Calculated properties

We ran MGGAC on the point defect Ni_{Zn} in TaZn2Al5 (C2/m) (doped with 25% nickel) and found that its density of states within about 0.4 eV of the Fermi level is 0.319 states/eV per atom.

When NbV2 (P6_3/mmc) is calculated with PBEsol, the density of states within about 0.4 eV of the Fermi level is 1.014 states/eV per atom.

We ran MACE-MPA-0 (machine-learned potential) on the (100) surface of RbNa2SbO4 (I-42m) (11.9 Å film) and found that its surface energy is 0.46 J/m2.

We ran r²SCAN on the point defect Ga_{Zn} in HgZnSe2 (I-42d) (1 in every 8 substituted) and found that its substitution energy is 0.86 eV.

We ran PBEsol+SOC on Rb2LiTiCl6 (P-3m1) and found that its net magnetic moment is 0.10 μB/atom.

We ran MS0 on Ag5Cu4 (R3) and found that its density of states within about 0.4 eV of the Fermi level is 0.285 states/eV per atom.

We ran HSE06 on V2W (Fd-3m) and found that its bulk modulus is 265 GPa.

When Cs3F2Cl (P-3m1) is calculated with SevenNet-l3i5 (machine-learned potential), the elastic constant C44 is 9.07 GPa, the Poisson's ratio (Hill average) is 0.280, the longitudinal speed of sound in a polycrystal is 2.424 km/s, the transverse speed of sound in a polycrystal is 1.341 km/s and the elastic Debye temperature is 138.0 K.

We ran LDA on a (0001)-oriented Mg4In3 surface (P6_3/m) (7.9 Å thick film) (remark: doubtful) and found that its density of states within about 0.2 eV of the Fermi level is 0.408 states/eV per atom.

We ran HSE06 on Hf2NbCN2 (I4mm) (remark: doubtful: it includes the strain energy of another functional's geometry) and found that its formation energy is -1.34 eV/atom.

As measured, NbCrN (P4/nmm) has a = 3.029, c = 7.36 Å (powder X-ray diffraction). We ran r²SCAN on Z phase (NbCrN) and found that its lattice constant a is 3.007 Å and its lattice constant c is 7.364 Å.

We ran PBEsol on Mg2Pt4Pd2B (I4/mmm) and found that its volume is 14.4 Å³/atom.

We ran r²SCAN on Pt9Ge5As (Cmcm) (far pair) and found that its shortest distance between the two As atoms is 6.495 Å.

When a 2D sheet of HfS2Cl2 is calculated with WC, the electron affinity is 4.36 eV.

When WRhPt (Imm2) is calculated with PBEsol, the lowest optical phonon at the zone centre (negative if imaginary) is 119.8 cm⁻¹.

When the point defect C_{N} in NaBa4B3N6 (Im-3m) (1 in every 12 substituted) is calculated with r²SCAN, the substitution energy is 3.87 eV.

When the point defect Fe_{Pt}[0] (site 1 of 2) in FePt3 (I4/mmm) (Fe-rich environment, 32 atoms per supercell) is calculated with r²SCAN, the formation energy is -0.91 eV.

When the point defect Mo_{Cr} in CrCo7 (Fm-3m) (1 in every 4 substituted) is calculated with MS0, the density of states within about 0.4 eV of the Fermi level is 0.569 states/eV per atom, the spin polarisation near the Fermi level is 38.47 %, the net spin moment of the cell is 51.86 μB and the largest spin moment on one atom is 2.379 μB.

We ran r²SCAN on the point defect Ta_{Rh}[0] (next to 12 Rh) in TaRh7 (Fm-3m) (32-atom supercell) and found that its mean outward shift of the defect site's first shell of neighbours is 0.012 Å and its largest shift of a host atom is 0.012 Å.

We ran DSH on Ca5MnSe6 (C2/m) and found that its theoretical widest gap near the Fermi level is 3.316 eV, its theoretical gap between filled and empty levels is 3.316 eV and its largest spin moment on one atom is 4.800 μB.

Measurements on CdSe (P63mc) find an electron affinity of 4.95 eV (approximate value). When a (10-10)-oriented wurtzite cadmium selenide surface (11.2 Å thick film) is calculated with r2SCAN+D4, the electron affinity is 4.40 eV.

When a neutral V-on-Nb antisite in TiNbV4 (F-43m) (24-atom cell) is calculated with optB88-vdW, the density of states within about 0.4 eV of the Fermi level is 1.663 states/eV per atom.

When the point defect Va_{Sr}[0] in strontium zirconate (SrZrO3) (C2/m) (40-atom supercell) is calculated with r²SCAN, the net spin moment of the cell is 2.006 μB and the largest spin moment on one atom is 0.488 μB.

When the point defect Al_{Ga} in niobium gallium carbide MAX phase (P6_3/mmc) (1 in every 8 substituted) is calculated with PBEsol, the density of states within about 0.4 eV of the Fermi level is 0.391 states/eV per atom.

When Sr2AsI (R-3m) is calculated with r²SCAN, the theoretical widest gap near the Fermi level is 1.837 eV and the theoretical gap between filled and empty levels is 1.837 eV.

When LuScAg4O8 (I-4) is calculated with r²SCAN, the volume is 11.9 Å³/atom.

When HfZrTaS6 (P3m1) is calculated with r²SCAN, the density of states within about 0.4 eV of the Fermi level is 0.263 states/eV per atom.

When the point defect Pt_{Ni} in RhNi2Zn3 (P4/mmm) (1 in every 8 substituted) is calculated with WC, the density of states within about 0.4 eV of the Fermi level is 0.401 states/eV per atom.

When the point defect Al_{Co} (site 1 of 3) in RhCo7 (P-6m2) (1 in every 21 substituted) is calculated with PBEsol, the density of states within about 0.4 eV of the Fermi level is 1.113 states/eV per atom, the spin polarisation near the Fermi level is -28.56 %, the net spin moment of the cell is 32.3 μB and the largest spin moment on one atom is 1.675 μB.

We ran PBEsol on a neutral Y-on-Co antisite in YCo4Ni8 (C2/m) (26-atom cell, from the pure elements) and found that its formation energy is 1.60 eV.

We ran HSE06 on K2TeIBr3 (Fmm2) and found that its density is 3.419 g/cm³, its mean distance to the nearest neighbour is 2.985 Å, its lattice constant a is 8.847 Å, its lattice constant b is 11.71 Å, its lattice constant c is 10.73 Å and its mean distance from I to its nearest neighbour is 2.936 Å.

We ran r²SCAN on a (10-10)-oriented Hf2Co3Ge surface (P6_3/mmc) (8.6 Å thick film) and found that its density of states within about 0.2 eV of the Fermi level is 0.940 states/eV per atom.